Calculated properties

With DFT-HSE06, we obtain for HfPt2 [Cmcm] a density of states within about 0.2 eV of the Fermi energy of 0.455 states/eV per atom. Calculations on Ag1 Sr1 Te3 Y1 [Cmcm, #63] (on the lattice of BaYAgTe3) with DFT-PBEsol (remark: doubtful) yield a static dielectric constant of 20.7. Calculations on Hg4 S2 Se1 Te1 [I-42m, #121] with TPSSh yield a theoretical band-gap energy of 0.00 eV. Calculations on Nb2 Pd1 [P4/nmm, #129] (at 2 GPa) with DFT-PBEsol yield a mean atomic volume of 16.4 Å3/atom. With DFT-PBEsol, we obtain for Cu5 Ni1 [P2/m, #10] an E_form of 0.00 eV per atom. With DFT-PBEsol, we obtain for Mg4ZnS3Se2 [R3m] (+1% biaxial strain in the (0001) plane) a static dielectric constant of 7.6. Calculations on Al2 Pt3 Sc1 [P4/mmm, #123] (on the lattice of ScIr3Al2) with DFT-r2SCAN yield a ρ_0 × λ (∥ c) of 17.71 10⁻¹⁶ Ω m². Calculations on Ge5Si [I-4m2] (-0.8% biaxial strain in the (001) plane) with DFT-HSE06 yield a mean atomic volume of 22.0 Å3/atom. Calculations on Ca8SnGeP2 [I4/mmm] (at 3 GPa) with DFT-HSE06 yield a mean atomic volume of 28.0 Å3/atom. With CHGNet 0.3.0 (machine-learned potential), we obtain for C5 Cr1 Si3 Ti1 [P3m1, #156] (+1% biaxial strain in the (0001) plane) a lowest Γ-point phonon frequency excluding acoustic modes (imaginary reported as negative) of 30.08 cm^-1. Calculations on Hf3 In1 Ti1 [Imm2, #44] (+3% uniaxial strain along [100]) with MACE-MPA-0 (machine-learned potential) yield a lowest Γ-point phonon frequency excluding acoustic modes (imaginary reported as negative) of 54.78 cm^-1. Calculations on Al2 As6 Ga5 Sb1 [R3m, #160] (+3% uniaxial strain along [11-20]) with DFT-r2SCAN yield a lowest Γ-point phonon frequency excluding acoustic modes (imaginary reported as negative) of 33.21 cm^-1. Calculations on CaTa2O6 [P4/mmm] with DFT-r2SCAN (remark: doubtful) yield an electron band mass of 0.42 m0. Experimentally, O4 Ta1 Y1 (C2/c) has a band gap of 5.0 eV (transmittance). With DD-r²SCANH, we obtain for O4 Ta1 Y1 [I41/amd, #141] a theoretical minimum direct band gap of 7.141 eV. With DFT-PBEsol, we obtain for Co1 Fe3 Ni2 [P4/mmm, #123] a bulk modulus B of 194 GPa. With DFT-HSE06, we obtain for C1 Ga1 Hf2 [R3m, #160] a density of states within about 0.2 eV of the Fermi energy of 0.188 states/eV per atom and an average v_F of 7.599 10⁵ m/s.